Calculated properties

We ran rev-vdW-DF2 on GaSeS (space group P21/c) and found that its volume is 23.8 Å³ per atom. We ran r2SCAN+rVV10 on Li₂HfSe₂S (space group Immm) and found that its density is 5.55 g/cm³, its energy above competing phases is 32 meV/atom and its cohesive energy is 4.64 eV/atom. When the (11-20) surface of Sn15SiS32 (space group R-3m) is calculated with r2SCAN, the surface energy is 0.42 J/m². When MgHf (space group P4/nmm) is calculated with r2SCAN, the shear modulus is 40 GPa and the Young's modulus is 99 GPa. When Li₆Sr₂Al (space group C2/m) is calculated with r2SCAN+rVV10, the density is 1.72 g/cm³, the energy above competing phases is 19 meV/atom, the cohesive energy is 1.97 eV/atom and the states at Fermi level is 0.46 per eV per atom. When the (100) Ti₅GeSb₂ surface (space group I4/mcm) is calculated with the study of adsorption in HSE06+D4 (starting from r2SCAN's structures), the adsorption energy of H by HSE06+D4 is -1.35 eV, the adsorption energy of N by HSE06+D4 is -3.13 eV and the adsorption energy of H less that of N by HSE06+D4 is 1.778 eV. We ran the study of adsorption in HSE06 (starting from r2SCAN's structures) on the (010) surface of LaYO2(O2) (space group Cm) and found that its adsorption energy of H by HSE06 is -1.06 eV. We ran HSE06 on pyrite PtN₂ and found that its calculated least direct gap is 2.82 eV. When MgCu₅ (space group R32) is calculated with MS2, the formation energy is 0.00 eV per atom. We ran the study of adsorption in HSE06+D4 (starting from r2SCAN's structures) on the (100) surface of Cd2Ge2AsP3 (space group C2) and found that its adsorption energy of CO by HSE06+D4 is -0.45 eV. We ran RPBE on the (010) Ni₄GeB surface (space group C2/c) and found that its adsorption energy of Cl by RPBE is -0.928 eV. We ran r2SCAN on Yb (space group Fm3̄m) (spin-unpolarized) and found that its volume is 35.1 Å³ per atom. Experimentally, Yb (Fm-3m) has a volume of 41.28 Å³/atom (diffraction). When the (110) Sc₂RhGa surface (space group P4/mmm) is calculated with r2SCAN+rVV10, the work function is 3.99 eV. When P at an interstitial site (Pᵢ) in A15 Nb₃Si (space group Pm3̄n) is calculated with r2SCAN (remark: with the framework broken), the binding energy of one added P atom is -0.67 eV. We ran r2SCAN on the (111) La₃SiO₂N₃ surface (space group Fmm2) and found that its surface energy is 1.26 J/m². We ran HSEsol on Be7HgSn8Sb16 (space group I-4) and found that its calculated band gap is 0.48 eV.